Simulation summary

TiTa2NbC4 (I-4m2), (100) surface, 11.0 Å film / DFT-HSE06 / computed energy gap: 0.00 eV
SiC (R3m), sheet, 3 layers / rVV10 (remark: doubtful) / IP: 4.55 eV [measured: SiC (phase not stated): ionisation energy = 6.5 eV (approximate value)]
(10$\bar{1}$1) tin sesquiselenide surface (R$\bar{3}$c), d$_{slab}$ = 8.7 Å / DFT-HSE06 / work function: 5.18 eV
FeZrF6 (Fm-3m), neutral Zr vacancy, 32-atom cell / DFT-PBEsol / density of states N(E) averaged over approximately E$_{F}$ ± 0.4 eV: 0.373 states/eV per atom / near-E$_{F}$ spin polarization: -31.67 % / total magnetic moment per cell: 18.34 μB / max. atomic spin moment m$_{s}$: 3.823 μB
cesium barium thorium sulfide (Cs$_{2}$BaThS$_{4}$) (P2/m), neutral cesium vacancy (VCs) (site 1 of 2), periodic cell with 32 atoms / DFT-PBEsol (remark: doubtful) / total magnetic moment per cell: 0.452 μB / max. atomic spin moment m$_{s}$: 0.041 μB
In3N2As (P3m1), Sn substituting for As (site 2 of 2), 1 in 6 / DFT-r2SCAN (remark: doubtful) / total magnetic moment per cell: 0.125 μB / max. atomic spin moment m$_{s}$: 0.028 μB
tantalum molybdenum nitride (Ta$_{2}$MoN$_{3}$) (P$\bar{6}$2m), neutral nitrogen vacancy (VN), 36-atom supercell, referenced to the pure elements / DFT-PBEsol / E$_{form}$: 2.34 eV
zirconium tin sulfide (ZrSn$_{4}$S$_{10}$) (C2/m), two-dimensional (2D) nanosheet, 1 ML / PET-OMAD-S+D3(BJ) (machine-learned potential) / cleavage energy E$_{cl}$: 0.51 J/m2
ZrOTe (P4/nmm), two-dimensional (2D) nanosheet, 1 ML / SevenNet-0+D3(BJ) (machine-learned potential) / ΔH$_{f}$: -2.05 eV atom⁻¹
In$_{2}$B$_{4}$SbAs$_{5}$ (Cm) / DFT-HSE06 / computed energy gap: 0.00 eV
magnesium nickel oxide (Mg$_{2}$NiO$_{3}$) (P$\bar{3}$m1), (11$\bar{2}$0) surface plane, d$_{slab}$ = 4.5 Å / r²SCAN+rVV10 / surface energy σ: 2.66 J/m2
Sc$_{4}$Pt$_{3}$Ag intermetallic (R$\bar{3}$m), titanium atom occupying a scandium lattice site (TiSc) (8-fold site), substitution level 1/16 / DFT-PBEsol / substitution energy E$_{sub}$: 0.84 eV
Ti3Nb2Al2 (R-3m) / DFT-HSE06 (remark: doubtful: it includes the strain energy of another functional's geometry) / ΔH$_{f}$: -0.26 eV atom⁻¹
Mo$_{2}$Rh$_{3}$Co$_{3}$ intermetallic (P$\bar{6}$m2) / HSE03 / density of states N(E) averaged over approximately E$_{F}$ ± 0.4 eV: 0.496 states/eV per atom / near-E$_{F}$ spin polarization: -3.63 % / max. atomic spin moment m$_{s}$: 1.945 μB
AlB2P2As (I-4m2), (100) surface, 8.6 Å film / DFT-HSE06 (remark: doubtful: it includes the strain energy of another functional's geometry) / surface energy σ: 1.21 J/m2
W$_{2}$Mo$_{3}$S$_{2}$Se$_{8}$, two-dimensional (2D) nanosheet / DFT-PBEsol / electron affinity: 3.74 eV
zinc tin sulfide (ZnSnS$_{3}$) (R$\bar{3}$) / r²SCAN+D3(BJ) / conduction-band effective mass: 0.18 m0
calcium zinc oxide (Ca$_{5}$ZnO$_{6}$) (C2/m), bismuth atom occupying a zinc lattice site (BiZn), substitution level 1/4 / r²SCAN+D3(BJ) / substitution energy E$_{sub}$: 3.38 eV
TaSn intermetallic, (001) thin film, thickness ≈ 11 Å, Pb substituted for the outermost Sn / DFT-PBEsol / density of states N(E) averaged over approximately E$_{F}$ ± 0.2 eV: 0.488 states/eV per atom
(100) Rb$_{2}$CdFCl$_{3}$ surface (Immm), d$_{slab}$ = 11.1 Å / DFT-HSE06 / electron affinity: 2.18 eV
BaPtGaSn2 (I4mm) / DFT-HSE06 / density of states N(E) averaged over approximately E$_{F}$ ± 0.4 eV: 0.296 states/eV per atom
Ag2HgSiS3Se (Cm) / DFT-HSE06 / average volume per atom: 23.4 Å3/atom
LuSF (R-3m) / DFT-HSE06 / average volume per atom: 18.5 Å3/atom [measured: volume = 18.72 Å³/atom (diffraction)]
IrBiTe (P213) / DFT-PBEsol / ΔH$_{f}$: -0.23 eV atom⁻¹
Ag$_{2}$Al$_{2}$S$_{3}$Te (C2) / DFT-r2SCAN / average volume per atom: 23.3 Å3/atom
niobium tungsten sulfide (NbW$_{4}$S$_{10}$) (Cm), two-dimensional (2D) nanosheet, 1 ML / HSE12s / work function: 6.04 eV
zirconium titanium vanadium nitride (ZrTi$_{2}$V$_{2}$N$_{5}$) (I4/mmm) / DFT-PBEsol / density of states N(E) averaged over approximately E$_{F}$ ± 0.2 eV: 0.560 states/eV per atom
lutetium palladium silicide (LuPd$_{2}$Si) (Pnma), (100) surface plane, d$_{slab}$ = 3.6 Å / EV93 / work function: 3.55 eV
KBiSeTe (R3m) / DFT-PBEsol / elastic stiffness constant C$_{33}$: 46.26 GPa / elastic stiffness constant C$_{44}$: 19.92 GPa / Poisson's ratio (Hill): 0.261 / isotropic aggregate V$_{P}$: 3.075 km s⁻¹ / transverse wave speed c$_{T}$ in a polycrystalline solid: 1.750 km s⁻¹ / Debye characteristic temperature from elastic data: 180.9 K
cesium yttrium fluoride (CsY$_{2}$F$_{7}$) (Cmmm), oxygen atom occupying a fluorine lattice site (OF) (site 2 of 3), substitution level 1/21 / HISS (remark: doubtful) / computed maximum gap around the Fermi energy: 5.235 eV
(010) ordered Si$_{0.5}$Ge$_{0.25}$Sn$_{0.25}$ surface (Fmm2), H-terminated 14.5 Å slab / DFT-HSE06 / computed energy gap: 0.96 eV
copper tin chloride (Cu$_{2}$SnCl$_{6}$), neutral tin vacancy (VSn) in a sheet, periodic cell with 36 atoms / DFT-r2SCAN / computed maximum gap around the Fermi energy: 1.028 eV / computed electronic gap between occupied and empty levels: 0.000 eV